Simulation summary

At the optB88-vdW level, Ag5IO6 (silver orthoperiodate) in R-3c shows a formation energy of -0.29 eV/atom.
At the PBE level, ICl (iodine monochloride) in P2_1/c (remark: it relaxed far from the starting structure) shows a formation energy of -0.19 eV/atom. When it is measured, the formation enthalpy is -8.4 kcal/mol (298 K).
At the optB88-vdW level, ZrSnS3 in Pnma shows a lattice constant a of 9.326 Å, a lattice constant b of 3.752 Å and a lattice constant c of 13.860 Å. Measurements on it find a = 9.188, b = 3.717, c = 13.839 Å (diffraction, on the paper's own axes).
At the AM05 level, zircon-type scandium phosphate shows a volume of 10.5 Å³/atom. In experiments on it, the volume is 10.50 Å³/atom (diffraction).
At the optB86b-vdW level, In4(P2S6)3 in P21/c shows a volume of 22.5 Å³/atom. In the lab, In4(P2S6)3 (P21/c) shows a volume of 22.39 Å³/atom (diffraction).
At the HSE06 level, δ-titanium nitride (remark: the same as its TO mode, since it is a metal in this method) shows a LO phonon at Γ of 550 cm⁻¹.
According to r2SCANh, SrIn2O4 in Pnma has a lattice constant a of 9.823 Å, a lattice constant b of 3.264 Å and a lattice constant c of 11.497 Å. When it is measured, a = 9.809, b = 3.265, c = 11.449 Å (diffraction, on the paper's own axes).
According to revPBE+D3, vuorelainenite (MnV2O4) (remark: D3 may have made this false) has a volume of 10.6 Å³/atom. Measurements on it find a volume of 11.04 Å³/atom (diffraction).
At the r2SCAN level, PrRu4P12 in Im-3 shows an elastic constant C33 of 319 GPa, an elastic constant C44 of 113 GPa and an elastic constant C66 of 113 GPa.
At the HSEsol level, stibiocolumbite (NbSbO4) shows a static dielectric constant of 66.4.
According to r2SCANh, RbAuCl4 (rubidium tetrachloroaurate) in C2/c has a formation energy of -1.14 eV/atom. Experiment gives it a formation enthalpy of -614 kJ/mol, or -1.06 eV/atom (isoperibol solution calorimetry).
At the r2SCAN+D4 level, TaPt3 in P21/m shows a formation energy of -0.77 eV/atom.